Simulation summary

crystal; symmetry; case; method; remark; e-ph resistivity at 300 K (I ∥ ab) [μΩ cm]; phonon-limited resistivity along the c axis at 300 K [μΩ cm]; electron-phonon interaction constant lambda; 300 K electron mean free path [nm]; observed
Ti₂AlN; #160; -; DFT (PBEsol); -; 14.67; 33.67; 0.258; 8.346; Ti2AlN (MAX phase, P63/mmc): resistivity = 25 μΩ cm (300 K, residual resistivity ratio 8.5), resistivity = 35.002 μΩ cm (polycrystal, conductivity of a pellet)
PdCu; #166; at the lattice parameters of PdAg; DFT (PBEsol); -; 5.354; 5.160; 0.183; 18.46; unstrained PdCu (Pm-3m): resistivity = 5.48 μΩ cm (polycrystal, 295 K, resistometry)
NiZn₃; #139; -; DFT (PBEsol); -; 7.509; 12.09; 0.288; 12.78; -
Zr₄InC₂S; #187; -; r2SCAN meta-GGA; -; 15.78; 45.99; 0.153; 15.54; -
CuGaAl; #129; -; r2SCAN meta-GGA; -; 5.777; 6.356; 0.355; 16.60; -
Ti₂S; #194; -; DFT (PBEsol); doubtful; 85.51; 131.4; 0.308; 2.917; Ti2S (Pnnm): resistivity = 300 μΩ cm (293 K)
TaVN₂; #150; -; r2SCAN meta-GGA; -; 25.41; 23.38; 0.149; 15.23; -
IrPt; #166; -; DFT (PBEsol); -; 8.340; 6.992; 0.450; 5.910; -
CaIr₂BP; #107; -; r2SCAN meta-GGA; -; 27.16; 23.09; 0.355; 7.900; -
LuSi₂; #141; -; r2SCAN meta-GGA; -; 45.29; 19.11; 0.711; 4.863; -
IrNi; P4/mmm; -; r2SCAN meta-GGA; -; 7.522; 8.717; 0.373; 6.880; -
BaRhSi₃; #107; -; r2SCAN meta-GGA; -; 28.16; 28.12; 0.432; 7.688; -